DFT results

Calculations on Ba3ZrSn2O9 (P4/mmm) with r²SCAN+rVV10 yield an electron effective mass of 0.26 m0.
With EAM (force field), we obtain for Co2Ni3Cu3 (P4mm) (remark: without LO-TO splitting) a top zone-centre optical mode of 310 cm-1.
Calculations on MgHfTiO5 (Amm2) (-1.2% uniaxial strain along [001]) with SevenNet-0 (machine-learned potential) yield a V/N of 13 Å3/atom.
With PET-OMat-S (machine-learned potential), we obtain for LaYAl2O6 (I-42m) (-1% biaxial strain in the (001) plane) a strain-induced change in total energy of 2.197 meV/atom and an average in-plane stress (σ_xx + σ_yy)/2 (tensile > 0) of -3.343 GPa.
With LAK, we obtain for AuTlSe2 (I-4m2) (+1% biaxial strain in the (001) plane) a near-Fermi-level density of states (DOS, window half-width ≈ 0.2 eV) of 0.736 states/eV per atom and a mean Fermi velocity ⟨v_F⟩ of 3.814 10⁵ m/s.
Calculations on Ta2O5 (Pmmn) with TPSS yield a calculated E_g of 2.4 eV. Experimentally, Ta2O5 (Amm2) has a band gap of 4.0 eV (powder, diffuse reflectance).
With PBE, we obtain for Ga3AlN4 (Cm) (+3% biaxial strain in the (100) plane) a V/N of 12 Å3/atom.
With HSEsol, we obtain for LuBiIn2O6 (P-3m1) a calculated smallest direct gap of 3.239 eV.